DFT results

Compound  Space group  System  Theory  Remark  Result  experimental value
CaPt2O4  P42/mmc  -  DFT (r2SCAN)  -  crystallographic density D_x 8.89 g/cm^3; energy above the convex hull of competing phases 118 meV atom⁻¹; cohesive energy 4.87 eV atom⁻¹; D(E_F) 0.65 per eV per atom  -
intermetallic LiPt2Zn  P4/mmm  -  DFT (PBEsol)  -  phonon-limited resistivity along the most conductive direction at room temperature 3.83 μΩ·cm; resistivity anisotropy ρ_max/ρ_min 1.01; electron-phonon resistivity at 77 K in the Ziman approximation 0.74 μΩ·cm; relative temperature coefficient of the electron-phonon resistivity, d(ln ρ)/dT, at room temperature 0.36 % per K; electron momentum relaxation time at room temperature (Drude model) 27.8 fs; unscreened plasma energy ħω_p calculated with the PBEsol functional 6.76 eV  -
CaTiPd2  P4/mmm  -  DFT (r2SCAN)  -  electron–phonon coupling constant times mean square phonon energy in r2SCAN 92 meV²; logarithmic average phonon frequency ω_log in r2SCAN 13.2 meV  -
LaBiAl2O6  R3  -  hybrid DFT (HSE06)  -  magnetization M 0.00 Bohr magnetons per atom  -
lanthanum scandium oxide (La17Sc15O48)  P-1  -  DFT (r2SCAN)  -  E_f -3.81 eV atom⁻¹  -
zirconium oxide (Zr3O)  P6322  -  PBEsol, Reuss's bound at 300 K  -  PBEsol Reuss bulk modulus K_R at room temperature 139 GPa  -
Tl2Te2Br  Immm  -  r2SCAN+rVV10, for the best-conducting or the mean polarisation  -  lowest plasmon energy ħω_p (highest-conductivity or averaged polarization) 2.63 eV  -
ThBeC  P63/mmc  -  r2SCAN+rVV10  -  magnetization M 0.00 Bohr magnetons per atom  -
Li6SiAs  P4/mmm  -  r2SCAN+rVV10  -  crystallographic density D_x 2.08 g/cm^3; cohesive energy 2.69 eV atom⁻¹; D(E_F) 0.194 per eV per atom  -
Cd7Se6Cl2  P-4m2  -  hybrid DFT (HSE06)  -  calculated direct band gap 1.76 eV  -
TiCuP  P4/nmm  -  DFT (r2SCAN)  -  E_f -0.81 eV atom⁻¹  -
intermetallic La2CoSn4  Amm2  -  r2SCAN+rVV10  -  crystallographic density D_x 7.37 g/cm^3; energy above the convex hull of competing phases 9 meV atom⁻¹; cohesive energy 4.55 eV atom⁻¹; D(E_F) 0.42 per eV per atom  -
chalcopyrite magnesium silicon phosphide  -  -  QSGW  -  smallest direct gap from quasiparticle self-consistent GW 2.62 eV  band gap = 2.2 eV
magnesium tungsten boride (MgWB4)  P6/mmm  -  r2SCAN, from the optical spectrum  -  intraband plasma frequency 5.18 eV  -
yttrium cadmium silicide (YCdSi)  P-6m2  wavelength: 633, thickness: 10  DFT (r2SCAN)  -  lowest of the three principal plasma energies 3.56 eV; reflectance at 633 nm 51 %; Q_LSP (−ε′/ε″) at 633 nm 0.00; CIE L* 76; CIELAB a* 1; colour coordinate b* 6  -
cesium lutetium cadmium selenide (CsLuCdSe3)  Cmcm  -  r2SCAN with independent particles and HSE06's gap, at 589 nm  -  optical birefringence at λ = 589 nm (provided ħω is below the direct bandgap) 0.180; refractive index n at 589 nm (below the direct band gap) 2.43  -
strontium silver tin telluride (SrAg2Sn2Te4)  R-3m  -  r2SCAN, of the electrons alone, at long wavelengths  -  optical birefringence 0.538; optical refractive index 3.770  -
BaSr3H4I4  Pmm2  -  DD-r2SCANH with spin-orbit coupling  -  offset of the lowest direct gap above the band gap computed with DD-r²SCANH 0.00 eV  -
Sr4Au3  I-43d  -  DFT (r2SCAN)  -  transparency bandwidth above the lowest plasmon energy 0.21 eV; hyperbolic window width ΔE 0.00 eV; CIELAB chroma 1; CIE L* 88; CIELAB a* -1; colour coordinate b* 0.00  -
AgInSiTe4  I-4  -  r2SCAN+rVV10  -  crystallographic density D_x 5.71 g/cm^3; energy above the convex hull of competing phases -7 meV atom⁻¹; cohesive energy 3.19 eV atom⁻¹  -
zinc-blende copper(I) chloride  F-43m  -  r2SCAN+rVV10  without LO-TO splitting  highest phonon wavenumber at q = 0 (without LO–TO splitting) 167 1/cm  highest zone-centre phonon = 166 cm⁻¹ (4.2 K, inelastic neutron scattering)
Ag2HgSeBr2  Cmc21  -  r2SCAN+rVV10  -  magnetization M 0.00 Bohr magnetons per atom  -
Na4Al3Si3O12Cl  P63  -  DFT (r2SCAN)  -  lowest eigenvalue of the piezoelectric strain tensor d_3jk (field along polar axis 3) -1.8 pC/N; largest squared coupling factor of the thickness-shear mode 2.1 %; largest thin-film transverse piezoelectric coefficient e31,f 0.26 C m⁻²; maximum piezoelectric energy-harvesting FOM (e31,f)²/(ε_0ε_r) 1.8 GPa  -
niobium oxytrifluoride (NbOF3)  Fmmm  -  mBJ  -  calculated difference between the lowest direct gap and the fundamental band gap in mBJ 0.06 eV  -
intermetallic RhIr  P4/mmm  -  DFT (r2SCAN)  -  TDDFT absorption depth at 30.4 nm 13.0 nm; TDDFT absorption depth at 58.4 nm 3.6 nm; reflectance at a wavelength of 30.4 nm from time-dependent density functional theory 2.42 %; reflectance at a wavelength of 58.4 nm from time-dependent density functional theory 29.7 %  -
PbSnW2O8  P1  -  r2SCAN+rVV10  -  V/N 14.7 A^3/atom  -
terbium nickel hydride (TbNi2H6)  P4/mmm  -  r2SCAN, with a core hole  -  average Ni 2p3/2 core-electron binding energy (CEBE) in the core-hole approach 852.65 eV; maximum Ni 2p3/2 BE difference between sites 0.00 eV  -
Cr3Ti2CN4  R-3m  -  DFT (r2SCAN)  -  crystallographic density D_x 5.73 g/cm^3; energy above the convex hull of competing phases 23 meV atom⁻¹; cohesive energy 5.76 eV atom⁻¹; D(E_F) 0.14 per eV per atom  -
LiMg2Sn2  I4/mmm  -  DFT (r2SCAN)  -  magnetization M 0.00 Bohr magnetons per atom  -
lithium beryllium phosphide (LiBe2P2)  P-3m1  -  isotropic Eliashberg theory in r2SCAN  -  r2SCAN-based critical temperature within the isotropic Migdal–Eliashberg formalism 5.2 K  -
potassium thorium vanadium oxide (KTh2V3O12)  I41/a  -  DFT (r2SCAN)  -  V/N 13.3 A^3/atom  -
RbCaBi  P4/nmm  -  r2SCAN, of the electrons alone, at long wavelengths  -  optical birefringence 0.197; optical refractive index 2.463  -